## 3C-SiC (F-43m), at 2 GPa
PET-OMAD-S (machine-learned potential) results
Voigt–Reuss–Hill shear modulus: 175.0 GPa
E_VRH: 415.2 GPa
elastic stiffness constant C11: 378.2 GPa
elastic stiffness constant C12: 141.8 GPa
elastic stiffness constant C44: 227.6 GPa
VRH Poisson's ratio: 0.186
experiment: SiC (3C, F-43m) at ambient pressure: C44 = 251 GPa (Brillouin spectroscopy); SiC (beta, F-43m) at ambient pressure: Poisson's ratio = 0.21 (polycrystal, 298 K, CVD); SiC (cubic, F-43m) at ambient pressure: C11 = 390 GPa; SiC (zinc blende (3C, beta), F-43m) at ambient pressure: shear modulus = 192 GPa (quoted earlier experiment), C12 = 142 GPa (quoted earlier experiment); SiC (β, F-43m) at ambient pressure: Young's modulus = 480 GPa (single crystal, whisker)

## rock-salt calcium selenide (Fm3̄m), -3% biaxial strain in the (001) plane
AM05 results
remark: doubtful
electron effective mass m*: 0.36 m_0

## CuRhRuTa (P4mm), on the lattice of TaRuRhAl
r2SCAN results
average distance from each atom to its closest neighbor: 2.643 angstrom
mean bond length between the Cu site and its 8 nearest neighbours: 2.670 angstrom

## L12 Au₃Pt
PBEsol results
ρ_calc: 19.81 g/cm³
average distance from each atom to its closest neighbor: 2.856 angstrom
lattice parameter along the a axis: 4.039 angstrom
avg. distance from Pt to its 12 NNs: 2.856 angstrom
avg. distance from Au to its 12 NNs: 2.856 angstrom

## SrCaW2O8 (I-4)
PBEsol results
remark: doubtful
electron effective mass m*: 3.28 m_0

## Ga₃Ta (I4/mmm), +1.2% biaxial strain in the (001) plane
PBEsol results
remark: doubtful
ρ0λ along c: 30.96 10⁻¹⁶ Ω m²

## B2 AlIr
LAK results
mean atomic volume: 13.5 A^3/atom

## MoSi2-type Al₂Os, -0.5% biaxial strain in the (110) plane
GW (G0W0@PBEsol) results
calculated Eg^dir: 1.910 eV

## LaCl3 (Fm-3m)
PBEsol results
mean atomic volume: 21.4 A^3/atom

## scandium(III) chloride (Pm3̄m)
MACE-MPA-0 (machine-learned potential) results
mean atomic volume: 31.5 A^3/atom
experiment: ScCl3 (R-3): volume = 26.11 Å³/atom (293 K, diffraction)

## B₂AsSb (R3m), -3% uniaxial strain along [0001]
PET-OMat-S+D3(BJ) (machine-learned potential) results
strain-induced change in total energy: 12.36 meV atom⁻¹
stress along the uniaxial loading direction (positive for tension): -8.305 GPa

## NiAsS (P213)
PBEsol results
ΔEf: -0.42 eV atom⁻¹

## AlGaO₃ (R3m), +1% biaxial strain in the (0001) plane
PBEsol+D3 results
calculated Eg^dir: 2.040 eV
experiment: AlGaO3 (alloy, R-3c): band gap = 6.45 eV (film, XPS energy-loss onset)

## GaBP₂ (P3m1)
MS2 results
reciprocal of the direction-averaged inverse hole effective mass: 0.331 m_0

## defect chalcopyrite CdGa2S4 (I-4)
HSE03 results
calculated electronic band gap: 3.18 eV
experiment: band gap = 3.44 eV (298 K, direct; nature of gap disputed, absorption)

## GeSSe (P3m1)
PET-OMat-S+D3(BJ) (machine-learned potential) results
remark: without LO-TO splitting
ω_max(Γ): 347 1/cm

## zinc-blende cadmium selenide, +2.4% biaxial strain in the (001) plane
GW (G0W0@PBE) results
calculated electronic band gap: 1.11 eV
experiment: unstrained CdSe (sphalerite, F-43m): band gap = 1.7 eV (300 K, direct)

## MoVC (P3m1)
PET-OMat-S (machine-learned potential) results
remark: without LO-TO splitting
ω_max(Γ): 652 1/cm

## L11 PtCu (R-3m), +1.5% uniaxial strain along [0001]
PBEsol results
ρ0λ along c: 13.09 10⁻¹⁶ Ω m²
strain-induced change in total energy: 2.630 meV atom⁻¹
stress along the uniaxial loading direction (positive for tension): 3.977 GPa

## B2 AuMg (Pm3̄m)
r2SCAN results
DOS near EF (about ±0.2 eV): 0.269 states/eV per atom
mean Fermi velocity ⟨vF⟩: 14.05 10⁵ m/s
Voigt–Reuss–Hill shear modulus: 32.55 GPa
E_VRH: 87.36 GPa
elastic stiffness constant C11: 111.0 GPa
elastic stiffness constant C12: 82.71 GPa

## AlGaN₂ (P3m1), +1% biaxial strain in the (11-20) plane
r2SCAN results
reciprocal of the direction-averaged inverse hole effective mass: 0.615 m_0
strain-induced change in total energy: 2.777 meV atom⁻¹
average in-plane stress (tensile positive): 4.211 GPa

## MoHfN₂ (P6̄m2)
SevenNet-l3i5 (machine-learned potential) results
remark: without LO-TO splitting
ω_max(Γ): 695 1/cm

## T2-Al₂MgC₂, +2% uniaxial strain along [11-20]
PBEsol+D3(BJ) results
remark: doubtful
reciprocal of the direction-averaged inverse hole effective mass: 0.597 m_0

## LiKSe (P4/nmm)
PBEsol results
remark: without LO-TO splitting
ω_max(Γ): 370 1/cm